Ag$_3$Cu$_3$Sn$_2$ (space group #25) (under biaxial strain of +1.5% in the (001) plane, other dimensions fixed) was studied in PW91, where its DOS within ~0.2 eV of E$_F$ equals 0.264 states/eV per atom.
Within PET-OMat-S (machine-learned potential), MnFe$_2$Pt$_2$Ni$_7$ (space group #47) (-1% strain applied along the [001] axis) is found to have a strain-induced change in total energy of 0.571 meV/atom and a σ (uniaxial, tension positive) of -1.497 GPa.
Within HSEsol, CrNiSe2 (space group P-3m1) (+1.6% uniaxial strain along [1-100]) is found to have a maximum atom-resolved spin moment of 3.202 μ_B.
ordered Hg$_{0.5}$Zn$_{0.5}$S$_{0.75}$Se$_{0.25}$ (space group #156) was studied in SevenNet-0 (machine-learned potential), where its C44 equals 11.26 GPa, its ν (Hill average) equals 0.371, its longitudinal wave speed c$_L$ in a polycrystal equals 3.477 km/s, its v$_t$ (polycrystal) equals 1.576 km/s and its Debye temperature Θ$_D$ from the average sound velocity equals 182.6 K.
β-Ag$_2$HgI$_4$ (under biaxial strain of -1.2% in the (001) plane) was studied in DFT (PBEsol) (remark: without LO-TO splitting), where its highest phonon wavenumber at q = 0 (without LO–TO splitting) equals 133 cm⁻¹.
V$_2$B$_3$ (space group #63) (+4.5% [001]/[010] shear strain) was studied in DFT (PBEsol), where its theoretical E$_g$ equals 0.0 eV.
Within PET-MAD-S 1.6 (machine-learned potential), wurtzite InN (space group P63mc) is found to have a formation energy from the elements of -0.1 eV per atom. When InN (P63mc) is measured, the formation enthalpy is -4.2 kcal/mol (298 K).
Within r2SCAN meta-GGA, ordered Ta$_{0.5}$Nb$_{0.5}$WO$_4$ (space group #35) (under biaxial strain of +2% in the (010) plane, other dimensions fixed) (remark: doubtful: the cells may differ in a second way, such as a distortion that only some of them made, so their differences needn't come from the stated change) is found to have a mean nearest-neighbour distance of 2.022 Å, a shortest O–neighbor distance in the first coordination shell of 1.951 Å and a longest O bond length in the first coordination shell of 2.180 Å.
YNi2B2C (space group I4/mmm) was studied in MS2, where its theoretical E$_g$ equals 0.0 eV. As measured, it has a band gap of 0 eV (a metal, no gap).
cubic perovskite CaZrO$_3$ was studied in DFT (PBE), where its electron effective mass m* equals 0.52 m₀.
Within DFT (PBE), BaMgS$_2$O$_7$ (space group #40) is found to have a theoretical minimum vertical band gap of 0.549 eV.
ZrSiC$_2$ (space group #160) (+0.8% strain applied along the [0001] axis) was studied in DFT (PBEsol) (remark: doubtful), where its ε$_s$ equals 21.
ordered Sn$_{0.5}$Ge$_{0.5}$Se$_{0.5}$Te$_{0.5}$ (space group #160) was studied in r2SCAN meta-GGA, where its theoretical E$_g$ equals 0.6 eV.
Within CHGNet 0.3.0+D3(BJ) (machine-learned potential), Li2BeSiO4 (space group Pc) (+2.25% uniaxial strain along [010]) is found to have a mean atomic volume of 9 Å^3/atom. In the lab, unstrained Li2BeSiO4 (Pc) shows a volume of 8.88 Å³/atom (diffraction).
Bi$_3$NiO$_6$ (space group #159) was studied in PBE+U, where its formation energy from the elements equals -1.3 eV per atom.
BaPbSn2O6 (space group Amm2) (+2% biaxial strain in the (001) plane) was studied in DFT (PBE), where its strain-induced change in total energy equals 8.729 meV/atom and its average in-plane stress (tensile positive) equals 4.882 GPa.